Calculated properties

orthorhombic yttrium(III) fluoride in Pnma by an estimate of Ce³⁺'s light (PBEsol ΔSCF and a learned potential's force constants, scaled to measurement) -> estimated energy of Ce³⁺'s 5d-4f emission 3.99 eV
AlB3Fe3Ga in Pmma by r2SCAN -> volume 9.7 Å³ per atom
NC–Si(O)–O–Si–H dimers at +1% strain by r2SCAN ΔSCF with a full core hole -> Si 2p shift of the right atom 1.06 eV
PdSn2 in Fm-3m by r2SCAN -> formation energy -0.34 eV per atom; vs expt.: PdSn2 (I41/acd): formation enthalpy = -150 kJ/mol (at 300 K, by direct drop calorimetry)
Ba(OH)2·H2O in Pmc21 by r2SCAN -> magnetic moment 0.00 μB per atom
F7PbTa in P-1 by HSE06 -> calculated least direct gap 6.58 eV
aluminum-doped 4H-SiC with a doping concentration of 10^18.8 cm⁻³, grown at 2100 °C, an anion share of 1 and a hydrogen pressure of 10^−1 bar by VASP (PBEsol with hybrid band edges) (remark: hydrogen from H2 or its compound with the anion, whichever gives it the lower chemical potential) -> log10 of the holes per cm³ 16.47, acceptor level 0.354 eV, log10 of the solubility per cm³ 20.24, supersaturation -1.15 eV
Tl2CuAlCl6 in R3 by r2SCAN+rVV10 -> volume 23.8 Å³ per atom
gallium-doped germanium grown at 600 °C with a dopant concentration of 10^19.5 cm⁻³ by VASP (PBEsol with hybrid band edges) -> log10 of the holes per cm³ 19.50, acceptor level 0.00817 eV, supersaturation -0.428 eV
Ca2P2S6 in P21/c by HSE06 -> calculated least direct gap 4.24 eV
Cl12Li2PbZn3 in P-31m by rev-vdW-DF2 -> volume 22.0 Å³ per atom
FOZr in P21/c by r2SCAN+D4 -> formation energy -3.43 eV per atom
rosiaite (lead metaantimonate), Ge_{Sb} by the study of a defect (r2SCAN, against HSE06's band edges, with one trapped carrier's self-interaction removed) -> defect's formation energy in mid-gap, under the growth that favours it 0.39 eV
AlLa2O6Sc in R-3 by r2SCAN -> formation energy -3.71 eV per atom
Ac2BrF5 in P-3 by r2SCAN -> bulk modulus 35 GPa
Pb2Pd in Fm-3m by r2SCAN+rVV10 -> density 11.49 g/cm³, energy above competing phases 35 meV/atom, cohesive energy 3.74 eV/atom, states at Fermi level 0.45 per eV per atom